DFT results

Q: What does PW91 give for the (100) surface of HfZrSi2 in Pmn21 (5.6 Å film)?
A: The work function is 3.5 eV.

Task: estimate the DFT (LDA) result for a 2D form of Si₃C₅ in Cm, no. 8 (1 layer thick) (remark: doubtful).
Answer: conduction band minimum below the vacuum level 4.5 eV

Task: estimate the DFT-PBE result for rutile SnO₂(001) surface in P4₂/mnm, no. 136 (6.4 Å thick).
Answer: conduction band minimum below the vacuum level 6.0 eV
In experiments on SnO2 (P42/mnm), the electron affinity is 4.9 eV.

Task: estimate the DFT-PBEsol result for BiSbSeTe₂(010) surface in Cm, no. 8 (4.3 Å thick).
Answer: conduction band minimum below the vacuum level 3.6 eV

Task: estimate the TPSS result for the (100) surface of ThOS in P4/nmm (5.9 Å film).
Answer: conduction band minimum below the vacuum level 2.7 eV

Q: What does DFT-PBE give for a 2D form of Si₂Se₃S?
A: The highest Gamma-point phonon wavenumber of the calculated cell is 512.4 cm⁻¹ and the mixing enthalpy ΔH_mix with respect to SiS₂ and SiSe₂ in the same 2D structure is 2.914 meV per atom.

Q: What does EAM (force field) give for intermetallic FeCoNi in P2/m, no. 10?
A: The Hill-averaged shear modulus GH is 56.08 GPa and the E_VRH is 150.1 GPa.
Measurements on FeCoNi (alloy, Fm-3m) find a Young's modulus of 174 GPa (isotropic average from single-crystal sound velocities). Measurements on FeCoNi (Fm-3m) find a shear modulus of 60 GPa (polycrystal).

Task: estimate the DFT-PBEsol result for Nb_Ta⁰ in tantalum niobium phosphide (TaNbP₂) in Imm2, no. 44 (32-atom cell, chemical potentials of the pure elements).
Answer: energy of formation -0.1 eV